DFT results

Task: estimate the perturbation theory (r2SCAN) result for GeSiBr (P-3m1, No. 164) (temperature: 300, bands: hse06, carriers: electrons, doping: 19).
Answer: high-frequency dielectric constant used as input to AMSET 7.5

Task: estimate the r2SCAN+rVV10 result for Ca2TeIBr (R3m, No. 160).
Answer: volume per atom 34.6 Å³ per atom

Q: What does HSE06 give for Al2Ga2Os4Ge3 (P-4c2, No. 116)?
A: The computed band gap is 1.34 eV.

Task: estimate the r2SCAN result for Sn4PrLa3O14 (R-3m, No. 166).
Answer: volume per atom 14.0 Å³ per atom

Q: What does an optimally tuned hybrid (PBE-based) give for diphosphorus pentoxide (C2/c, No. 15)?
A: The excess of the minimum direct energy gap over Eg as predicted by the optimally tuned hybrid is 0.06 eV, the SR exact-exchange weight from optimal tuning is 34.5 % and the mean-square spread of the Wannier orbital chosen for optimal tuning is 0.77 Å².

Task: estimate the r2SCAN+rVV10 result for K3InSn (Cmc21).
Answer: bulk modulus B 11 GPa

Task: estimate the r2SCAN result for Co6C9Te8 (P-3m1).
Answer: ρ_calc 6.31 g cm⁻³, decomposition energy ΔEd (compound minus competing phases) 80 meV atom⁻¹, cohesive energy Ec 5.01 eV atom⁻¹ and N(EF) 0.28 per eV per atom

Q: What does r2SCAN give for the (10-12) surface plane of Nb3HfC4 (P-3m1, No. 164)?
A: The vacuum work function is 4.79 eV.

Q: What does r2SCAN, without spin-orbit coupling, over all directions give for Ga3Ca2Si3O12F (P21/m, No. 11)?
A: The me* is 0.46 m0.

Task: estimate the HSE06 result for PbMg2O4 (Imma).
Answer: computed band gap 2.54 eV

Experimentally, PdTe (P63/mmc) has a resistivity of 61.7 μΩ cm (NiAs-type hexagonal, single crystal, 300 K, four-probe resistivity).
Task: estimate the r2SCAN result for kotulskite (PdTe) (P63/mmc).
Answer: intrinsic resistivity at 300 K 29.3 μΩ·cm

Task: estimate the r2SCAN result for La3SbO3 (Pnma).
Answer: magnetic moment per atom 0.00 μ_B/atom

Task: estimate the r2SCAN result for AlGe2 (Pmma).
Answer: √⟨v_F²⟩ 9.07 10⁵ m/s, ωp (E ∥ a) 4.77 eV, ωp,b 4.85 eV and ωp,c 1.50 eV

Task: estimate the r2SCAN result for CaNaKSiS4 (I212121, No. 24).
Answer: lattice thermal conductivity along the most conductive direction at 300 K (BTE, r2SCAN) 1.61 W/m-K

Task: estimate the r2SCAN+U result for CoCrB2O6 (P2/c, No. 13).
Answer: magnetic moment per atom 0.00 μ_B/atom

Q: What does r2SCAN give for Cu12OTe8 (F-43m, No. 216)?
A: The ΔEf is 0.01 eV atom⁻¹.

Task: estimate the HSEsol result for GaZnON (P3m1, No. 156).
Answer: computed band gap 2.69 eV

Task: estimate the Boltzmann equation in the hybrid HSE06 result for Zr4HfThGe2O16 (P2, No. 3) (temperature: 300).
Answer: direction-averaged lattice thermal conductivity κ_lat at 300 K from the HSE06 phonon BTE 2.20 W/m-K, HSE06 Boltzmann-transport lattice thermal conductivity κl along the poorest-conducting direction at 300 K 1.58 W/m-K, max/min LTC anisotropy at 300 K (DFT-HSE06 + BTE) 1.67, mean ratio of phonon linewidth to phonon frequency at 300 K from the Boltzmann equation with HSE06 force constants 3.00 % and relative coherence contribution to the lattice thermal conductivity at 300 K (BTE, HSE06) 29.31 %

Q: What does r2SCAN+rVV10 give for TiRu2Ge (P4/mmm, No. 123)?
A: The MFP below which phonons contribute 50% of κ_lat at 300 K (r²SCAN, BTE) is 16.6 nm, the τ_4ph⁻¹/τ_tot⁻¹ for heat-carrying modes (r2SCAN-BTE, T = 300 K) is 9.6 % and the increase in lattice thermal conductivity on isotopic purification at 300 K (dispersion-corrected r2SCAN) is 16.8 %.

Q: What does r2SCAN give for CdBiTeI3 (P3m1, No. 156)?
A: The shear modulus is 7 GPa and the modulus of elasticity in tension is 17 GPa.

Task: estimate the r2SCAN+rVV10 result for Cs2PdC2 (P-3m1).
Answer: magnetic moment per atom 0.00 μ_B/atom

Task: estimate the strained cells' levels (r2SCAN, without spin-orbit coupling) result for silicon ditelluride (I-42d, No. 122) (temperature: 900, bands: hse06, carriers: electrons, doping: 19).
Answer: electron DP constant 1.0 eV

Q: What does r2SCAN+rVV10 give for the (010) surface plane of Sn4In8Cd4AsP15 (Cm, No. 8)?
A: The specific surface energy is 0.83 J/m2.

Q: What does r2SCAN0 give for cadmium orthosilicate (R-3, No. 148)?
A: The computed minimum vertical gap between the valence and conduction bands is 4.57 eV, the ρ_calc is 5.01 g cm⁻³ and the decomposition energy ΔEd (compound minus competing phases) is 55 meV atom⁻¹.